Computed values

Ba5 O10 Ta2 in Cmc2$_{1}$; r2SCAN; average electronic contribution to the dielectric constant: 3.94
Fe1 Hf1 Ru1 Si1 in F$\bar{4}$3m; r2SCAN; average electronic contribution to the dielectric constant: 25.26
Ni1 Sn1 Th1 in F$\bar{4}$3m; r2SCAN; average electronic contribution to the dielectric constant: 25.58
Y4Se7S in P1; r2SCAN; average electronic contribution to the dielectric constant: 14.04
wurtzite CdTe; r2SCAN; average electronic contribution to the dielectric constant: 7.30; ⟨ε$_{static}$⟩: 10.1; average polar phonon energy: 21 meV; average phonon energy: 13 meV; vs experimental value: CdTe (phase not stated): electronic permittivity = 7.2 (single crystal, 80 K, polished on pitch, infrared reflectivity); CdTe (zincblende, F-43m): static permittivity = 10.2 (300 K)
Ba1 F7 P1 in P$\bar{1}$; r2SCAN; average electronic contribution to the dielectric constant: 2.10; ⟨ε$_{static}$⟩: 7.0; average polar phonon energy: 34 meV; average phonon energy: 45 meV
Ag2 Cd1 Si1 Te4 in I$\bar{4}$2m; r2SCAN+rVV10 and r2SCAN; average electronic contribution to the dielectric constant: 9.36
Bi1 C1 Ca1 F1 O4 in Pcca; r2SCAN; average electronic contribution to the dielectric constant: 3.77
Ag1 Al1 Cd2 O4 in I$\bar{4}$2m; r2SCAN; average electronic contribution to the dielectric constant: 4.69
β-SnSe; r2SCAN+rVV10 and r2SCAN; average electronic contribution to the dielectric constant: 21.94; vs experimental value: SnSe (Pnma): electronic permittivity = 16 (single crystal, along c, 295 K, far-infrared reflectance)
Bi3 O2 S3 in I4/mmm; r2SCAN+rVV10 and r2SCAN; average electronic contribution to the dielectric constant: 11.89
Sr2ZnBiSb in Cmc21; r2SCAN+rVV10 and r2SCAN; average electronic contribution to the dielectric constant: 11.78
Ge1 Nb1 O12 P3 in R3c; r2SCAN; average electronic contribution to the dielectric constant: 3.11
Ba1 La1 O4 Sc1 in I4mm; r2SCAN; average electronic contribution to the dielectric constant: 4.46
Sr3Lu2O6 in I4/mmm; r2SCAN; average electronic contribution to the dielectric constant: 3.68
Cd1 Hg1 Te2 in P$\bar{4}$m2; r2SCAN; average electronic contribution to the dielectric constant: 10.70; ⟨ε$_{static}$⟩: 16.6; average polar phonon energy: 13 meV; average phonon energy: 12 meV
GeTe in Pnma; r2SCAN+rVV10 and r2SCAN; average electronic contribution to the dielectric constant: 17.84; vs experimental value: GeTe (R3m): electronic permittivity = 36 (295 K)
α-SnS; r2SCAN; average electronic contribution to the dielectric constant: 12.50; ⟨ε$_{static}$⟩: 27.6; average polar phonon energy: 33 meV; average phonon energy: 19 meV; vs experimental value: electronic permittivity = 14 (single crystal, along c, 300 K, oscillator fit to polarised far-infrared reflectivity), static permittivity = 32 (orthorhombic, distorted NaCl)
As1 In3 Se3 in Cm; r2SCAN+rVV10 and r2SCAN; average electronic contribution to the dielectric constant: 7.97
Ag3 O4 P1 in P$\bar{4}$3n; r2SCAN; average electronic contribution to the dielectric constant: 4.10
Ag2 S2 Sn1 Te1 in Imm2; r2SCAN+rVV10 and r2SCAN; average electronic contribution to the dielectric constant: 9.24
Nb3Sb3O13 in Cm; r2SCAN; average electronic contribution to the dielectric constant: 4.56
S2 Sb2 Se1 in Pnma; r2SCAN+rVV10 and r2SCAN; average electronic contribution to the dielectric constant: 19.20
Au1 Nb1 O8 P2 in C2/m; r2SCAN; average electronic contribution to the dielectric constant: 3.34